According to HSE06 hybrid DFT, Ga3In4As4Sb3 (R3m) (+2% biaxial strain in the (0001) plane) has a calculated Eg (direct) of 0.229 eV.

According to r2SCAN meta-GGA, Rh3Ni5 (I-4m2) has a net magnetization of 0.90 Bohr magnetons per atom.

According to MEAM (force field), VCo3 (Pm-3m) (+1.6% biaxial strain in the (001) plane) has an energy difference ΔE with respect to the unstrained lattice of 4.162 meV atom⁻¹ and a ⟨σ∥⟩ (tension positive) of 3.660 GPa.

At the DFT (PBEsol) level, CV2 (Pbcn) (external pressure of 2.5 GPa) shows a reflectivity R(λ = 589 nm) of 58.11 %, an index of refraction n for 589 nm light of 3.646, an extinction coefficient at 589 nm of 3.637, an index of refraction n for 193 nm light of 1.890 and an extinction coefficient at 193 nm of 2.882.

At the HSE06 hybrid DFT level, Zn4O3Se (I-42m) shows an E_form of -1.27 eV/atom.

According to PET-OMat-S (machine-learned potential), TiV3Co4Si4 (Pm) has a Hill-averaged shear modulus GH of 102.0 GPa, a VRH-averaged elastic modulus E of 260.7 GPa, a Poisson's ratio (Hill) of 0.278, a speed of sound (longitudinal, polycrystalline) of 7.324 km/s, an isotropic aggregate VS of 4.064 km/s and a Debye temperature from elastic constants of 583.9 K.

At the r2SCAN meta-GGA level, trimanganese silicide (Pm-3n) (external pressure of 6 GPa) (remark: doubtful) shows a volume of 11.0 Å³/atom. When Mn3Si (Fm-3m) at ambient pressure is measured, the volume is 11.71 Å³/atom (diffraction).

According to PBEsol+DMFT, Fe2Sb3 (R-3c) (-0.75% biaxial strain in the (0001) plane) has a maximum long-time d-shell magnetic moment in the paramagnetic phase of 0.416 Bohr magnetons, an instantaneous d-shell moment (maximum over sites) of 1.737 Bohr magnetons and a quasiparticle mass enhancement 1/Z of 1.500.

At the EAM (force field) level, PtNi3Al4 (Im-3m) shows an elastic tensor component C11 of 105.7 GPa, an elastic tensor component C12 of 116.7 GPa and an elastic tensor component C44 of 60.49 GPa.

According to PBEsol+SOC, MgMnBr6 (P312) has a net magnetization of 0.38 Bohr magnetons per atom.

At the TM level, Mo2SnSe6 (Cm) (biaxially strained by -2.4% in the (001) plane) shows an electronic DOS in a window of about ±0.2 eV centered on the Fermi energy of 0.316 states/eV per atom.

At the r2SCAN meta-GGA level, WTa2S4Se2 (P3m1) shows an electronic DOS in a window of about ±0.2 eV centered on the Fermi energy of 0.567 states/eV per atom.

At the MS2 level, ZrMnRhGe (F-43m) shows a calculated Eg (direct) of 0.953 eV.

According to DFT (PBEsol), Ru8Ga (I4/mmm) has an E_form of 0.03 eV/atom.

At the r2SCAN meta-GGA level, rubidium tetrathioarsenate (I-43m) shows a CBM effective mass of 0.89 m_e.

At the DFT (PBEsol) level, AuH (P6_3mc) (remark: without LO-TO splitting) shows a highest Γ-point phonon frequency of 728 cm^-1.

According to DFT (PBEsol), SrRhIrGe2 (I-4m2) (biaxially strained by +0.5% in the (110) plane) has a volume of 18.8 Å³/atom.

At the rev-vdW-DF2 level, Sb8Se5STe6 (Cm) (-1.5% strain applied along the [100] axis) shows a volume of 29.3 Å³/atom.

According to r2SCAN meta-GGA, Ni3AuAl2 (P6/mmm) (in the unit cell of Ni3AuIn2) (remark: doubtful) has an electronic DOS in a window of about ±0.2 eV centered on the Fermi energy of 0.748 states/eV per atom and a largest single-site spin moment (m_max) of 0.202 Bohr magnetons.

At the PET-OMat-S (machine-learned potential) level, MgZnHg2SeTe3 (Amm2) shows an E_form of -0.45 eV/atom.

At the r2SCAN+D3(BJ) level, Cu2ZrS3 (P2_1/m) shows an a of 6.539 angstrom, a unit-cell edge length b of 3.648 angstrom, a c of 9.585 angstrom, a mass density of 4.601 g/cc, a mean distance to the closest neighbouring atom of 2.329 angstrom and a β (conventional cell) of 96.82 deg.

At the SCAN level, HgAlGaSe2Te2 (C2) shows a calculated Eg (direct) of 1.257 eV.

At the HSE06 hybrid DFT level, MgSc4Ir2 (R-3m) shows a volume of 19.8 Å³/atom.

At the r2SCAN meta-GGA level, TaIr3Al2 (P4/mmm) (external pressure of 5 GPa) shows a volume of 13.9 Å³/atom.